DFT results

Formula  Space group  System  Functional  Remark  ΔHf [eV per atom]  experiment
monoclinic trilithium niobate  C2/m  -  optPBE-vdW  -  -2.61  -
monoclinic Y4Ni4Ga  C2/m  -  PBEsol  -  -0.50  -
KHf2PbSe6  C2/c  -  HSE06  doubtful: it includes the strain energy of another functional's geometry  -1.14  -
triclinic Sr2LaRuO6  P-1  -  WC  -  -2.44  -
orthorhombic AgZnTe2  Amm2  -  PBEsol  -  -0.13  -
tetragonal Au5GaP  P4/mmm  -  optB88-vdW  -  0.08  -
tetragonal Mo3Ga2  P4/mbm  -  PBEsol  -  0.04  -
SbOBr3  C2/m  -  LDA  doubtful: it includes the strain energy of another functional's geometry  -0.78  -
LuTeF  Cmcm  -  r²SCAN+D3(BJ)  -  -2.79  -
monoclinic Ti3NbFe  C2/m  -  PBEsol  -  -0.14  -
hexagonal Pt2PbSi2  P63/mmc  -  r²SCAN  -  -0.45  -
trigonal Cd6Se5Te  P-3m1  -  PBEsol  -  -0.43  -
SbAsSe4  P-1  -  rev-vdW-DF2  -  -0.13  -
orthorhombic ordered Li0.5Na0.5BiTi2O6  Amm2  -  HSE06  -  -2.56  -
PbZn4SSe4  I-4m2  -  PET-OMat-S (machine-learned potential)  -  -0.62  -
tetragonal Ta2MnAu9  P4/mmm  -  LDA  doubtful: it includes the strain energy of another functional's geometry  0.21  -
rhombohedral CdMn3Se2Te2  R3m  -  PBEsol  not the ground state  -0.11  -
Ni7CuN2  P4/mmm  -  r²SCAN  doubtful  0.01  -
PtSi  Pmmn  -  PBEsol  -  -0.61  PtSi (Pnma): formation enthalpy -120 kJ/mol, or -0.62 eV/atom (298.15 K)
hexagonal AgMnS2  P63/mmc  -  r²SCAN  doubtful: it relaxed to a cell whose proportions differ from the given one's by over 8%  -0.61  -
WHfS4  Cmm2  -  vdW-DF3-opt1  -  -1.16  -
orthorhombic Ta3ReS6Se2  Imm2  -  r²SCAN+D3(BJ)  doubtful: it includes the strain energy of another functional's geometry  -1.04  -
tetragonal CuGa2Te4  I-42m  started as Fmm2  r²SCAN  -  -0.31  -
trigonal ordered Ta0.5Nb0.5PtSe3Te  P3m1  -  rev-vdW-DF2  doubtful: it includes the strain energy of another functional's geometry  -0.44  -